DFT results

Pd2Cd3 (P-3m1) by r²SCAN (remark: without LO-TO splitting) → highest-frequency Γ mode without LO–TO splitting 178 cm^-1
MoSi2-type Ti2Zn by HSE (remark: without LO-TO splitting) → highest-frequency Γ mode without LO–TO splitting 309 cm^-1
WMo3Se8 (P-6m2), +1.5% uniaxial strain along [11-20] by GFN1-xTB (tight binding) (remark: doubtful: it relaxed to a cell whose proportions differ from the given one's by over 8%; without LO-TO splitting) → highest-frequency Γ mode without LO–TO splitting 299 cm^-1
Hf3Ta2NbC6 (P-3m1, #164) by PET-OMAD-S (machine-learned potential) (remark: without LO-TO splitting) → highest-frequency Γ mode without LO–TO splitting 693 cm^-1
Ba2AuIn3 (Cm), at 8 GPa by HSE (remark: without LO-TO splitting) → highest-frequency Γ mode without LO–TO splitting 167 cm^-1
CuAuCdGeS3Te (P1) by GGA-PBEsol (remark: without LO-TO splitting) → highest-frequency Γ mode without LO–TO splitting 348 cm^-1
Zr4CN (Cmmm), -1% biaxial strain in the (010) plane by HSE (remark: without LO-TO splitting) → highest-frequency Γ mode without LO–TO splitting 621 cm^-1
AuAlS2 (I4/mcm, #140), in the InAlS2 lattice by r²SCAN (remark: without LO-TO splitting) → highest-frequency Γ mode without LO–TO splitting 478 cm^-1
MgMoN2 (P6_3/mmc, #194), +1.5% equibiaxial strain in (10-10) by r2SCAN+D3(BJ) (remark: without LO-TO splitting) → highest-frequency Γ mode without LO–TO splitting 782 cm^-1
CuAl3As2Te2 (P-4m2), on the lattice of CuGa3As2Te2 by r²SCAN (remark: without LO-TO splitting) → highest-frequency Γ mode without LO–TO splitting 379 cm^-1
ε-TiO by HISS (remark: without LO-TO splitting) → highest-frequency Γ mode without LO–TO splitting 618 cm^-1
Nb5Mo (Cmmm), -3.6% uniaxial strain along [010] by GGA-PBEsol (remark: without LO-TO splitting) → highest-frequency Γ mode without LO–TO splitting 243 cm^-1
K3Ta2NbO9 (P-3m1, #164) by GGA-PBEsol (remark: without LO-TO splitting) → highest-frequency Γ mode without LO–TO splitting 892 cm^-1
W2B (I4/mcm), -1.5% biaxial strain in the (110) plane by GGA-PBEsol (remark: without LO-TO splitting) → highest-frequency Γ mode without LO–TO splitting 621 cm^-1
BaLaMnO4 (I4mm) by r²SCAN (remark: without LO-TO splitting) → highest-frequency Γ mode without LO–TO splitting 564 cm^-1
BaCuSn2 (R-3m, #166) by GAM (remark: without LO-TO splitting) → highest-frequency Γ mode without LO–TO splitting 149 cm^-1
ZrNi2Si2 (I4/mmm), -2.25% biaxial strain in the (110) plane, other dimensions held by HSE (remark: without LO-TO splitting) → highest-frequency Γ mode without LO–TO splitting 533 cm^-1
ZrPtPdIn (F-43m, #216) by SevenNet-0 (machine-learned potential) (remark: without LO-TO splitting) → highest-frequency Γ mode without LO–TO splitting 134 cm^-1
Li2YBiTe4 (P2/m, #10) by r²SCAN (remark: without LO-TO splitting) → highest-frequency Γ mode without LO–TO splitting 206 cm^-1
La2AuAg3 (Pmm2), at 1 GPa by GGA-PBEsol (remark: without LO-TO splitting) → highest-frequency Γ mode without LO–TO splitting 166 cm^-1
Au2Al (Cmc2_1, #36) by r²SCAN (remark: without LO-TO splitting) → highest-frequency Γ mode without LO–TO splitting 258 cm^-1
TiNiCuAl (F-43m), +1% biaxial strain in the (001) plane, other dimensions held by r²SCAN (remark: without LO-TO splitting) → highest-frequency Γ mode without LO–TO splitting 310 cm^-1
Al5Ge (Cmmm, #65) by MACE-MPA-0 (machine-learned potential) (remark: without LO-TO splitting) → highest-frequency Γ mode without LO–TO splitting 245 cm^-1
Sr2H3Br (P-3m1), on the lattice of Ba2H3Br by PET-OMat-S (machine-learned potential) (remark: without LO-TO splitting) → highest-frequency Γ mode without LO–TO splitting 782 cm^-1
alpha-Si3N4 (P31c, #159), shear strain of +6.75% between the [0001] and [11-20] directions by r²SCAN (remark: without LO-TO splitting) → highest-frequency Γ mode without LO–TO splitting 1044 cm^-1; vs expt.: unstrained Si3N4 (P31c): highest zone-centre phonon = 1034 cm⁻¹ (powder, Raman spectroscopy at room temperature)
LaH2I (R-3m, #166) by r2SCAN+D3(BJ) (remark: without LO-TO splitting) → highest-frequency Γ mode without LO–TO splitting 1048 cm^-1
CaSn2 (P-3m1) by GGA-PBEsol (remark: without LO-TO splitting) → highest-frequency Γ mode without LO–TO splitting 160 cm^-1
SrAg5 (F-43m, #216), pressure: 2 GPa by GGA-PBEsol (remark: without LO-TO splitting) → highest-frequency Γ mode without LO–TO splitting 243 cm^-1
CuAl3 (Pm-3n, #223) by LDA (remark: without LO-TO splitting) → highest-frequency Γ mode without LO–TO splitting 529 cm^-1
Pb2O3 (P2_1/c, #14), +3% uniaxial deformation along [100] by GGA-PBEsol (remark: without LO-TO splitting) → highest-frequency Γ mode without LO–TO splitting 548 cm^-1
HgGa2Se4 (P-42m) by r²SCAN (remark: without LO-TO splitting) → highest-frequency Γ mode without LO–TO splitting 264 cm^-1
Mg2Pd3Sb (P-3m1, #164), +2.4% equibiaxial strain in (0001) by HSE (remark: without LO-TO splitting) → highest-frequency Γ mode without LO–TO splitting 260 cm^-1